compound & space group & case & theory & remark & result & observed \\
\hline
cobalt nickel germanide (Co$_2$NiGe$_2$) & R3m, #160 & -0.8% uniaxial strain along [11-20] & r²SCAN & - & average transverse strain 0.328 % & - \\
magnesium yttrium silicide (Mg$_2$YSi$_2$) & P4/mmm, #123 & +0.8% biaxial strain in the (001) plane & mBEEF & - & V/N 20.2 Å^3/atom & - \\
chromium boride (CrB$_4$) & Immm, #71 & +0.8% uniaxial strain along [100] & MACE-MPA-0 (machine-learned potential) & - & V/N 7.6 Å^3/atom & unstrained CrB4 (Immm): volume = 7.48 Å³/atom (293 K, diffraction) \\
VF5 & P4/n & at 1.5 GPa & HSE06+D3 & - & dilatation ΔV/V -11.40 % & - \\
Ti$_4$GaN$_2$S & P-6m2, #187 & on the lattice of Ti4GaC2S & PBEsol & - & phonon resistivity ρ$_{ph}$ perpendicular to c at T = 300 K 25.29 uOhm cm; phonon resistivity ρ$_{ph}$ parallel to c at T = 300 K 65.92 uOhm cm; electron-phonon mass enhancement parameter λ 0.410; electronic mean free path ℓ at 300 K 4.658 nm & - \\
calcium palladium hydride (CaPdH$_2$) & R-3m, #166 & - & BEEF-vdW & - & V/N 15.3 Å^3/atom & - \\
Sn$_3$S$_5$Se & Cm, #8 & - & TASK & doubtful & electron band mass 0.46 m_0 & - \\
chalcostibite CuSbS$_2$ & - & +2.4% biaxial strain in the (100) plane & PBEsol & - & E$_{strain}$ 9.023 meV per atom; average in-plane stress (tensile positive) 2.855 GPa & - \\
CdZrGeO$_5$ & C2/c, #15 & - & HSE06 & without LO-TO splitting & ω$_{max}$(Γ) 865 cm⁻¹ & - \\
Pt$_3$S$_4$Se$_2$ & P3m1, #156 & - & r²SCAN & - & electron band mass 0.26 m_0 & - \\
cadmium mercury zinc telluride (Cd$_3$HgZn$_2$Te$_6$) & P3m1, #156 & - & PBEsol & - & theoretical electronic band gap 0.25 eV & - \\
intermetallic MoPt$_3$ & P4/mmm, #123 & - & PBEsol+DMFT & - & max. long-lived d moment (PM state) 0.137 μ_B; highest instantaneous on-site magnetic moment of the d electrons 1.769 μ_B; quasiparticle mass enhancement 1/Z 1.049 & - \\
ordered Mg$_{0.25}$Hg$_{0.75}$Te & R3m, #160 & - & optB88-vdW & doubtful: the cell isn't fully relaxed & V/N 36.9 Å^3/atom & - \\
magnesium mercury zinc telluride (MgHg$_3$ZnTe$_5$) & R3m, #160 & at 3 GPa & PBEsol & - & lowest optical phonon frequency at Γ (imaginary shown as negative) 13.19 cm⁻¹ & - \\
HgSbP & Cm & +1.6% uniaxial strain along [010] & rVV10 & - & DOS within ~0.2 eV of E$_F$ 0.143 states/eV per atom; E$_{strain}$ 0.920 meV per atom; uniaxial stress σ (positive in tension) 0.572 GPa & - \\
Zn2GaPN4 & I-4 & - & r2SCAN+D4 & - & formation energy per atom -0.66 eV per atom & - \\